Simulation summary

crystal; symmetry; case; theory; result; experiment
tin carbide Sn7C; #38; -; DFT-LDA; density of states within about 0.2 eV of the Fermi level 0.302 states/eV per atom; -
KAu2 intermetallic; #74; -; GGA-PBEsol; formation energy -0.12 eV/atom; -
InB3As4; #115; -; HISS; calculated smallest direct gap 0.955 eV; -
W4Mo3; R-3m; -; GGA-PBEsol; "lowest optical phonon at the zone centre (negative if imaginary) 141.2 cm⁻¹; resistivity from phonons at 300 K (in the basal plane) 5.821 μΩ cm; resistivity from phonons at 300 K (along c) 5.650 μΩ cm; electron-phonon coupling constant λ 0.331; electrons' mean free path at 300 K 14.65 nm"; -
LaYSbSe; #10; -; DFT-LDA; volume 27.7 Å³/atom; -
potassium lithium phosphide KLi2P; #166; -; PBEsol on HSE06 bands+SOC; "electron mobility at 300 K (mean over directions) 91.77 cm²/(V s); electron mobility at 300 K (in the basal plane) 76.75 cm²/(V s); electron mobility at 300 K (along c) 121.8 cm²/(V s)"; -
In2Ga5N4As3; Cm; -; MACE-MPA-0 (machine-learned potential); lowest optical phonon at the zone centre (negative if imaginary) 56.19 cm⁻¹; -
stannite-type Cu2ZnGeTe4; -; -0.75% [100] uniaxial strain; r2SCAN meta-GGA; "energy relative to the unstrained cell 0.219 meV/atom; uniaxial stress, positive in tension -0.346 GPa"; -
2H-silicon carbide; #186; wurtzite starting geometry; PET-OMAD-S (machine-learned potential); volume 10.4 Å³/atom; volume = 10.34 Å³/atom (diffraction)
cesium gold phosphide Cs2AuP; #63; -; r2SCAN meta-GGA; volume 35.2 Å³/atom; -
Cd3InGa2Sb3S3; #8; -; MACE-MPA-0 (machine-learned potential); formation energy -0.37 eV/atom; -
zincblende beryllium sulfide; -; (110) plane strained biaxially by +1%; OFR2; "energy relative to the unstrained cell 1.785 meV/atom; mean in-plane stress, positive in tension 2.096 GPa"; -